| formula | space group | method | bulk modulus [GPa] | measured |
|---|---|---|---|---|
| MgMo3O8Sr | P6_3mc, no. 186 | r²SCAN+U | 97 | - |
| AlVO4 (aluminum orthovanadate) | C2/m, no. 12 | r²SCAN | 175 | - |
| Co3Cu13Mg6O26RhSb3 | R3, no. 146 | r²SCAN+U | 145 | - |
| Be2Ge3O8 | Pmn2_1, no. 31 | r²SCAN | 236 | - |
| Cu2SiTe3 | Cc | r²SCAN+rVV10 | 62 | - |
| ordered Cs0.75Rb1.25SHI | P4, no. 75 | r²SCAN+rVV10 | 16 | - |
| chalcopyrite zinc germanium arsenide | - | r²SCAN+rVV10 | 73 | - |
| chalcopyrite As2BeSi | I-42d, no. 122 | r²SCAN+rVV10 | 86 | - |
| Bi3Os3O11 | Pn-3 | r²SCAN | 176 | - |
| K2S4Si | C2/c, no. 15 | r²SCAN | 16 | - |
| CuO2Pd | I4_122, no. 98 | r²SCAN+U | 173 | - |
| Ga2PSe | P-3m1, no. 164 | r²SCAN+rVV10 | 44 | - |
| Mn2O3Sr | Cmc2_1, no. 36 | r²SCAN+U | 95 | - |
| BN (boron nitride) | F-43m, no. 216 | r²SCAN | 392 | bulk modulus 369 GPa (cubic) |
| Hg2In4Pb3 | P-3m1, no. 164 | r²SCAN | 35 | - |
| Na2BeF4 | Ama2 | r²SCAN | 44 | - |
| Nd3O12SrTi4 | Pm, no. 6 | r²SCAN | 184 | - |
| Bi2Ti2O7 (bismuth pyrotitanate) | P2_12_12_1, no. 19 | r²SCAN+rVV10 | 130 | - |
| VO2 (vanadium dioxide) | Pbcn, no. 60 | r²SCAN | 202 | VO2 (monoclinic M1, P21/c): bulk modulus 213 GPa (300 K, high-pressure powder XRD) |
| Ni2S6Zr3 | R3, no. 146 | r²SCAN+rVV10 | 94 | - |
| Ge2Y | Cmcm, no. 63 | r²SCAN | 79 | - |
| CaGePt | P2_13, no. 198 | r²SCAN | 82 | - |
| CN4NbTi4 | R3m, no. 160 | GGA-PBEsol | 301 | - |
| HfO8Pt6 | Fm-3m, no. 225 | r²SCAN | 192 | - |